Calculated properties

Crystal & Symmetry & System & measured & Functional & Average volume per atom [Å^3/atom] \\
\hline
BaC2 & R-3m & - & - & WC & 18.5 \\
ordered Ge$_{0.3}$Si$_{0.7}$ & R3m & under biaxial strain of +3% in the (0001) plane & - & Tersoff (force field) & 21.7 \\
cubic PTO & Pm-3m & starting from the Pm-3m structure & PbTiO3 (P4mm): volume 12.68 Å³/atom (298 K, diffraction) & DFT (PBEsol) & 12.0 \\
L10 PdPt & P4/mmm & - & - & r2SCAN meta-GGA & 15.0 \\
ZrV4N5 & Immm & - & - & r2SCAN meta-GGA & 9.4 \\
ordered CoGe$_{0.25}$Si$_{0.75}$ & P2$_{1}$ & P = 10 GPa & - & DFT (PBE) & 10.8 \\
cobalt monosilicide & P6$_{3}$/mmc & B4-type starting model & - & DFT (PBEsol) & 14.4 \\
cubic gallium(III) arsenide & - & - & volume 22.59 Å³/atom (diffraction) & r2SCAN meta-GGA & 22.8 \\
potassium niobium sulfide KNbS$_{3}$ & R3m & - & - & MACE-MPA-0+D3(BJ) (machine-learned potential) & 23.2 \\
barium titanium telluride BaTiTe$_{3}$ & P6$_{3}$/mmc & - & - & r2SCAN meta-GGA & 32.6 \\
bcc cobalt & - & - & Co (Fm-3m): volume 11.17 Å³/atom (diffraction) & DFT-LDA & 10.3 \\
lanthanum sesquiselenide & R-3m & - & - & PET-OMat-S+D3(BJ) (machine-learned potential) & 31.8 \\
TaNSe & C2/m & - & - & r2SCAN meta-GGA & 20.4 \\
SiSSe & P3m1 & - & - & PBE+D3(BJ) & 19.3 \\
Hg$_{6}$ZnSeTe$_{6}$ & R3m & under biaxial strain of +2% in the (0001) plane & - & Stillinger-Weber (force field) & 32.7 \\
Ga$_{2}$Al$_{2}$N$_{3}$As & Pm & under uniaxial strain of -2% in the [100] direction & - & PET-OMAD-S (machine-learned potential) & 13.2 \\